Computed values

With PBE, we obtain for Cl2CrF6V [Fm-3m] a density of 3.703 g/cm³, a mean distance to the nearest neighbour of 2.132 Å, a lattice constant a of 8.022 Å and a mean distance from the Cr site to its 6 nearest neighbours of 2.072 Å. Calculations on AlGa5P6 [Cm] with PBEsol yield a density of 3.851 g/cm³, a mean distance to the nearest neighbour of 2.356 Å, a lattice constant a of 6.668 Å, a lattice constant b of 11.55 Å, a lattice constant c of 6.668 Å and a β of the conventional cell of 109.5 °. Calculations on γ-GeTe [Pnma] with rev-vdW-DF2 yield a density of 6.150 g/cm³, a mean distance to the nearest neighbour of 2.905 Å, a lattice constant a of 12.00 Å, a lattice constant b of 4.227 Å, a lattice constant c of 4.265 Å and a mean distance from the Te site to its 3 nearest neighbours of 2.918 Å. In the lab, GeTe (rhombohedral, low-temperature, R3m) shows a density of 6.29 g/cm³ (x-ray density). With rev-vdW-DF2, we obtain for PdSe2 [Pa-3] (-2.4% uniaxial strain parallel to [001]) a density of 7.303 g/cm³, a mean distance to the nearest neighbour of 2.495 Å, a shortest distance from Pd to its first shell of neighbours of 2.561 Å, a longest distance from Pd to its first shell of neighbours of 2.634 Å and a mean transverse strain of 1.026 %. Experiment gives unstrained PdSe2 (distorted pyrite-type orthorhombic, Pbca) a density of 6.77 g/cm³. Calculations on AlLa2O6Ru [P4/mmm] with r²SCAN yield a density of 7.179 g/cm³, a mean distance to the nearest neighbour of 2.056 Å, a lattice constant a of 5.484 Å, a lattice constant c of 3.860 Å and a mean distance from the Ru site to its 6 nearest neighbours of 1.989 Å. Calculations on Ga3LaTe4 [I422] with r²SCAN yield a density of 6.299 g/cm³, a mean distance to the nearest neighbour of 2.916 Å, a lattice constant a of 8.082 Å, a lattice constant c of 6.930 Å and a mean distance from the La site to its 14 nearest neighbours of 3.603 Å. With PBE, we obtain for Ga3P2Sb [P3m1] a density of 4.576 g/cm³, a mean distance to the nearest neighbour of 2.428 Å, a lattice constant a of 4.060 Å, a lattice constant c of 9.986 Å and a mean distance from the P site to its 4 nearest neighbours of 2.438 Å. Calculations on NbSi4Ta3 [Pmmm] with PBE yield a density of 9.101 g/cm³, a mean distance to the nearest neighbour of 2.571 Å, a lattice constant a of 3.639 Å, a lattice constant b of 5.154 Å, a lattice constant c of 7.277 Å and a mean distance from the Si site to its 6 nearest neighbours of 2.574 Å. With PBE, we obtain for CdS2Zn [P-4m2] a density of 4.392 g/cm³, a mean distance to the nearest neighbour of 2.420 Å, a lattice constant a of 3.993 Å, a lattice constant c of 5.736 Å and a mean distance from the S site to its 4 nearest neighbours of 2.461 Å. Calculations on AgIn [Pm-3m] with r²SCAN yield a density of 8.887 g/cm³, a mean distance to the nearest neighbour of 3.001 Å, a lattice constant a of 3.465 Å and a mean distance from the In site to its 8 nearest neighbours of 3.001 Å. With PBEsol, we obtain for Y2ScNb [Pmm2] a density of 5.292 g/cm³, a mean distance to the nearest neighbour of 3.065 Å, a lattice constant a of 3.252 Å, a lattice constant b of 5.113 Å, a lattice constant c of 5.958 Å and a mean distance from the Sc site to its 12 nearest neighbours of 3.258 Å. Calculations on antiperovskite Co3InN with PBE yield a density of 8.909 g/cm³, a mean distance to the nearest neighbour of 2.083 Å, a lattice constant a of 3.848 Å and a mean distance from the Co site to its 2 nearest neighbours of 1.924 Å. When it is measured, a = 3.854 Å (powder diffraction). Calculations on CSi3 [Fmm2] with PBE yield a density of 2.540 g/cm³, a mean distance to the nearest neighbour of 1.954 Å, a lattice constant a of 3.400 Å, a lattice constant b of 8.895 Å, a lattice constant c of 8.322 Å and a mean distance from the C site to its 4 nearest neighbours of 1.958 Å. With PBE, we obtain for O6SbSn2V [Amm2] a density of 4.667 g/cm³, a mean distance to the nearest neighbour of 1.913 Å, a lattice constant a of 7.550 Å, a lattice constant b of 6.107 Å, a lattice constant c of 7.810 Å and a mean distance from the Sn site to its 5 nearest neighbours of 2.435 Å. With PBE, we obtain for N2W [Fd-3m] (+3% uniaxial strain parallel to [001]) a density of 4.445 g/cm³, a mean distance to the nearest neighbour of 1.860 Å, a shortest distance from W to its first shell of neighbours of 1.860 Å, a longest distance from W to its first shell of neighbours of 1.860 Å and a mean transverse strain of -1.270 %. As measured, unstrained N2W (phase not stated) has a density of 7.7 g/cm³ (298 K). With PBE, we obtain for zincblende BiGa [F-43m] a density of 6.891 g/cm³, a mean distance to the nearest neighbour of 2.794 Å, a lattice constant a of 6.452 Å and a mean distance from the Bi site to its 4 nearest neighbours of 2.794 Å. Calculations on MnPt3 [P4/mmm] with PBE (remark: not the ground state) yield a density of 17.56 g/cm³, a mean distance to the nearest neighbour of 2.774 Å, a lattice constant a of 3.923 Å, a lattice constant c of 3.933 Å and a mean distance from the Pt site to its 12 nearest neighbours of 2.776 Å. With PBEsol, we obtain for L10 FePt [P4/mmm] a density of 15.56 g/cm³, a mean distance to the nearest neighbour of 2.657 Å, a lattice constant a of 2.683 Å, a lattice constant c of 3.721 Å and a mean distance from the Pt site to its 12 nearest neighbours of 2.666 Å. In the lab, FePt (P4/mmm) shows a = 2.719, c = 3.722 Å (CuAu type (L1_0), primitive tetragonal cell, c/a = 1.369). In the lab, FePt (tetraferroplatinum, tetragonal, P4/mmm) shows a density of 15.16 g/cm³. With PBE, we obtain for Ge2SiTa [P3m1] a density of 6.259 g/cm³, a mean distance to the nearest neighbour of 2.462 Å, a lattice constant a of 3.899 Å, a lattice constant c of 7.138 Å and a mean distance from the Ta site to its 4 nearest neighbours of 2.565 Å. Calculations on TiO2 [P3221] with LDA yield a density of 2.294 g/cm³, a mean distance to the nearest neighbour of 1.796 Å, a lattice constant a of 5.668 Å, a lattice constant c of 6.235 Å and a mean distance from the Ti site to its 4 nearest neighbours of 1.796 Å. When TiO2 (phase not stated) is measured, the density is 4.25 g/cm³ (theoretical density). With PBE, we obtain for CoPdSi2 [Pmn2_1] a density of 6.877 g/cm³, a mean distance to the nearest neighbour of 2.330 Å, a lattice constant a of 3.261 Å, a lattice constant b of 5.426 Å, a lattice constant c of 6.046 Å and a mean distance from the Co site to its 10 nearest neighbours of 2.579 Å. With PBE, we obtain for SbSe3Y [Immm] a density of 5.400 g/cm³, a mean distance to the nearest neighbour of 2.826 Å, a lattice constant a of 4.147 Å, a lattice constant b of 5.801 Å, a lattice constant c of 22.89 Å and a mean distance from the Y site to its 6 nearest neighbours of 2.911 Å. Calculations on BCW [P-6m2] with LDA yield a density of 13.03 g/cm³, a mean distance to the nearest neighbour of 1.911 Å, a lattice constant a of 2.734 Å, a lattice constant c of 4.070 Å and a mean distance from the W site to its 12 nearest neighbours of 2.575 Å. With PBE, we obtain for Ba2HfO6Zr [P4/mmm] (Pmmm initial structure) a density of 7.082 g/cm³, a mean distance to the nearest neighbour of 2.278 Å, a lattice constant a of 4.218 Å, a lattice constant c of 8.439 Å and a shortest distance from Zr to another atom of 2.109 Å.